With r2SCAN, we obtain for Ni2B (space group I4/mcm) (ε_biax = -2% in the (001) plane) a lattice constant a of 4.829 Å, a lattice constant c of 4.295 Å, a density of 8.503 g/cm³, a mean distance to the nearest neighbour of 2.088 Å, a shortest distance from B to its first shell of neighbours of 2.088 Å and a longest distance from B to its first shell of neighbours of 2.147 Å. In the lab, unstrained Ni2B (CuAl2 type (C16), I4/mcm) shows a = 4.98, c = 4.24 Å. In the lab, unstrained Ni2B (CuAl2 type, I4/mcm) shows a density of 7.9 g/cm³.
Calculations on MgZn5Se4Te2 (space group P31m) with r2SCAN yield a lattice constant a of 7.172 Å, a lattice constant c of 6.804 Å, a density of 5.053 g/cm³ and a mean distance to the nearest neighbour of 2.497 Å.
Calculations on TaPtSe3Te (space group Cm) (ε_biax = -1.2% in the (100) plane) with r2SCAN+D3(BJ) yield a lattice constant a of 14.12 Å, a lattice constant b of 3.596 Å, a lattice constant c of 6.079 Å, a density of 8.811 g/cm³, a mean distance to the nearest neighbour of 2.540 Å and a shortest distance from Ta to its first shell of neighbours of 2.449 Å.
With r2SCAN, we obtain for SrRh2P2 (space group P3221) a lattice constant a of 6.732 Å, a lattice constant c of 7.058 Å, a density of 6.391 g/cm³ and a mean distance to the nearest neighbour of 2.448 Å.
Calculations on SbOCl (space group P4/nmm) with HSE06+D3 yield a lattice constant a of 3.735 Å, a lattice constant c of 7.723 Å, a density of 5.338 g/cm³ and a mean distance to the nearest neighbour of 2.475 Å. In experiments on SbOCl (P21/c), the density is 4.31 g/cm³.
With r2SCAN, we obtain for La4Ru4Si3Ge (space group I4mm) a lattice constant a of 6.036 Å, a lattice constant c of 14.35 Å, a density of 7.096 g/cm³, a mean distance to the nearest neighbour of 2.652 Å, a shortest distance from La to its first shell of neighbours of 3.078 Å and a longest distance from La to its first shell of neighbours of 3.769 Å.
Calculations on ordered CaS0.25Se0.75 (space group Cmmm) (ε_biax = -1.2% in the (001) plane) with r2SCAN yield a lattice constant a of 8.212 Å, a lattice constant b of 11.61 Å, a lattice constant c of 4.185 Å, a density of 3.573 g/cm³, a mean distance to the nearest neighbour of 2.892 Å and a shortest distance from Ca to its first shell of neighbours of 2.865 Å.
Calculations on Ba3Sc2ZrO9 (space group P-3m1) with r2SCAN yield a lattice constant a of 5.922 Å, a lattice constant c of 7.265 Å, a density of 5.548 g/cm³, a mean distance to the nearest neighbour of 2.261 Å and a mean distance from O to its 2 nearest neighbours of 2.095 Å.
Calculations on 2H-MoTe2 (space group P63/mmc) (ε_biax = +1% in the (0001) plane) with r2SCAN+rVV10 yield a lattice constant a of 3.582 Å, a density of 7.429 g/cm³, a mean distance to the nearest neighbour of 2.731 Å, a shortest distance from Mo to its first shell of neighbours of 2.731 Å and a longest distance from Mo to its first shell of neighbours of 2.731 Å. When unstrained MoTe2 (C7, P63/mmc) is measured, a = 3.51, c = 14 Å. When unstrained MoTe2 (hexagonal, P63/mmc) is measured, the density is 7.7 g/cm³ (298 K).
With r2SCAN, we obtain for TiCoAl (space group I4mm) ([001] axis strained uniaxially by -1.5%) a lattice constant a of 2.836 Å, a lattice constant c of 9.961 Å, a density of 5.546 g/cm³, a mean distance to the nearest neighbour of 2.489 Å, a shortest distance from Ti to its first shell of neighbours of 2.528 Å and a longest distance from Ti to its first shell of neighbours of 2.979 Å.
Calculations on YPd2Al (space group P63/mmc) (under an applied pressure of 12 GPa) with r2SCAN yield a lattice constant a of 4.241 Å, a lattice constant c of 8.804 Å, a density of 7.961 g/cm³, a mean distance to the nearest neighbour of 2.629 Å, a shortest distance from Y to its first shell of neighbours of 2.864 Å and a longest distance from Y to its first shell of neighbours of 2.917 Å. Experiment gives YPd2Al (P63/mmc) at ambient pressure a = 4.339, c = 9.105 Å (single crystal, single-crystal X-ray diffraction).
Calculations on GaAl2N3 (space group Immm) (under an applied pressure of 6 GPa) with r2SCAN yield a lattice constant a of 2.879 Å, a lattice constant b of 4.072 Å, a lattice constant c of 8.643 Å, a density of 5.430 g/cm³, a mean distance to the nearest neighbour of 2.011 Å and a shortest distance from Al to its first shell of neighbours of 1.998 Å.
Calculations on LaYRu2Co2B4 (space group C222) ([100] axis strained uniaxially by +1.5%) with r2SCAN yield a lattice constant a of 5.411 Å, a lattice constant b of 9.746 Å, a lattice constant c of 5.322 Å, a density of 6.994 g/cm³, a mean distance to the nearest neighbour of 2.260 Å and a shortest distance from Co to its first shell of neighbours of 2.054 Å.
Calculations on SnCdTe2 (space group P3m1) (ε_biax = -1.5% in the (0001) plane) with r2SCAN+rVV10 yield a lattice constant a of 4.418 Å, a lattice constant c of 17.13 Å, a density of 5.578 g/cm³, a mean distance to the nearest neighbour of 2.825 Å, a shortest distance from Te to its first shell of neighbours of 2.713 Å and a longest distance from Te to its first shell of neighbours of 2.968 Å.
With r2SCAN, we obtain for Fe5Ge (space group P-3m1) a lattice constant a of 4.072 Å, a lattice constant c of 5.005 Å, a density of 8.128 g/cm³ and a mean distance to the nearest neighbour of 2.474 Å.
Calculations on In3GaSe2S2 (space group Cm) with r2SCAN+D3(BJ) yield a lattice constant a of 11.26 Å, a lattice constant b of 3.912 Å, a lattice constant c of 9.576 Å, a density of 5.345 g/cm³, a mean distance to the nearest neighbour of 2.523 Å and a β of the conventional cell of 110.3 °.